DFT results

When the (001) surface of Ce2Br5 (P21/m) (13.4 Å film) is calculated with MS1 (remark: doubtful: it includes the strain energy of another functional's geometry), the E_surf is 0.01 J/m². Experimentally, Bi1.5In0.5Se3 (alloy, R-3m) has a band gap of 0.6 eV (film, optical). When a Ga_In center in InBi3Se6 (Cmc21) (1 in 4) is calculated with BEEF-vdW, the calculated largest energy gap near the Fermi level is 0.964 eV and the calculated HOMO-LUMO energy gap ΔEHL is 0.964 eV. We ran LDA on a TlBaAs(11-20) slab (P3m1) (11.5 Å film) (remark: doubtful: it includes the strain energy of another functional's geometry) and found that its E_surf is 0.60 J/m². When the (010) surface of LiMgInO3 (Imm2) (4.3 Å film) is calculated with GGA-PBEsol, the calculated Eg (direct) is 2.085 eV. We ran r²SCAN on TiNb2Hf2C5 (R3m) and found that its cell length a is 3.193 Å and its lattice parameter c is 39.07 Å. When the (110) surface of Zr3GeO (Cmcm) (13.4 Å film) is calculated with GGA-PBEsol, the E_surf is 2.03 J/m². When a P_C center in H6CdI2C2N2O2 (P-1) (1 in 4) is calculated with r²SCAN+D3(BJ), the net spin magnetic moment per cell is 1 μB and the maximum local spin moment is 0.235 μB. We ran HSE on Cd2BeSeTe2 (I-4m2) and found that its calculated bandgap energy is 1.79 eV. We ran HSEsol on a V2AlTiC4(0 1 0) slab (C2/m) (4.4 Å film) (remark: doubtful: the cells may differ in a second way, such as a distortion that only some of them made, so their differences needn't come from the stated change) and found that its work function Φ is 4.68 eV. When a TlRuTeO6(11-20) slab (P312) (7.9 Å film) is calculated with HSE (remark: doubtful), the conduction band minimum below the vacuum level is 6.10 eV. We ran PBEsol+DMFT on RhMn2NiSe8 (C2/m) (remark: not the ground state) and found that its highest long-lived on-site d-electron moment in the paramagnetic (PM) phase is 3.114 μB and its maximum short-time (τ = 0) d-shell moment is 3.359 μB. When HfSnSe3 (P21/m) is calculated with r²SCAN+rVV10 (remark: doubtful: the gap is so narrow that the bands may be crossed or inverted), the calculated bandgap energy is 0.14 eV. We ran r²SCAN on a SnCu2SSe2(1 1 0) slab (Cmc21) (17.6 Å film) and found that its ionisation energy is 5.18 eV. We ran r²SCAN on a CuAuNi2(1 0 0) slab (I-4m2) (5.5 Å film) and found that its density of electronic states g(E) within roughly 0.2 eV on either side of the Fermi level is 0.832 states/eV per atom and its maximum local spin moment is 0.807 μB. When a Ca_Cd center in chalcopyrite cadmium germanium arsenide (I-42d) (1 in 10) is calculated with r²SCAN+D3(BJ)-ATM, the substitution energy is -1.25 eV. When a Cd_In center in InIr4Ti3 (P4/mmm) (1 in 4) is calculated with MS1, the density of electronic states g(E) within roughly 0.4 eV on either side of the Fermi level is 0.516 states/eV per atom. We ran r²SCAN on an AlGa4N2As3(11-20) slab (R3m) (3.7 Å film) and found that its conduction band minimum below the vacuum level is 3.41 eV. When the (100) surface of Cu2Ru3O8 (C2/m) (4.7 Å film) is calculated with r²SCAN (remark: doubtful), the density of electronic states g(E) within roughly 0.2 eV on either side of the Fermi level is 0.428 states/eV per atom and the maximum local spin moment is 1.163 μB. We ran r²SCAN on ZrMn4In (F-43m) and found that its cell length a is 7.471 Å. We ran HSE on S substituting for P in Ti8C3P2N3 (P-3m1) (25% S) and found that its density of electronic states g(E) within roughly 0.4 eV on either side of the Fermi level is 0.231 states/eV per atom. When a neutral V_Zn center (site 3 of 3) in InZn3ScO6 (R3m) (33-atom cell, from the pure elements) is calculated with SOGGA (remark: doubtful: it includes the strain energy of another functional's geometry), the defect formation energy is 4.85 eV. When Pd9Co19Fe2 (P31m) (close pair) is calculated with r²SCAN+rVV10, the density of electronic states g(E) within roughly 0.4 eV on either side of the Fermi level is 0.807 states/eV per atom, the spin polarisation near the Fermi level is -66.86 %, the net spin magnetic moment per cell is 44.04 μB, the maximum local spin moment is 3.185 μB and the pair binding energy (negative = bound) is 0.068 eV. When a Co3IrRu(0 1 0) slab (Imm2) (5.3 Å film) is calculated with BEEF-vdW, the density of electronic states g(E) within roughly 0.2 eV on either side of the Fermi level is 1.913 states/eV per atom, the spin polarisation near the Fermi level is -36.24 % and the maximum local spin moment is 1.748 μB. We ran MS1 on the (100) surface of AuAg2In (I-4m2) (8.3 Å film) (remark: doubtful: it includes the strain energy of another functional's geometry) and found that its E_surf is 0.86 J/m². We ran r²SCAN+D3(BJ) on an Ag_Sn center in Nb2TiSnS8 (C2) (1 in 4) and found that its cell length a is 11.51 Å, its unit-cell edge length b is 7.083 Å, its lattice parameter c is 6.083 Å, its doped-site bond distance d_avg, averaged over the 6 nearest neighbours is 2.685 Å and its atomic volume change ΔΩ/Ω0 is -0.010 %. When Al3Au3Se5S (Cm) is calculated with r²SCAN (remark: doubtful), the electron effective mass is 0.32 m₀. We ran r²SCAN on a neutral Y_Sn center in Sn2AlY (P4/mmm) (32-atom cell, from the pure elements) and found that its defect formation energy is -0.38 eV. We ran r²SCAN+SOC on Mo3WNb (I4mm) and found that its density of electronic states g(E) within roughly 0.2 eV on either side of the Fermi level is 0.419 states/eV per atom. We ran rVV10 on a sheet of GdTe3 (Cmcm) (2 layers) and found that its average nearest-neighbor distance ⟨dNN⟩ is 3.179 Å, its height difference Δz between the highest and lowest atoms is 22.39 Å and its mean layer spacing is 13.09 Å. When a MgCa2Ba(1 1 0) slab (P4/mmm) (5.5 Å film) is calculated with GGA-PBEsol, the E_surf is 0.45 J/m². We ran GGA-PBEsol on RhCoV6 (Pm-3) and found that its E_form is -0.27 eV per atom. We ran GGA-PBEsol on a Se_C center in ZnTi3CN (P-3m1) (1 in 8) and found that its substitution energy is 1.99 eV.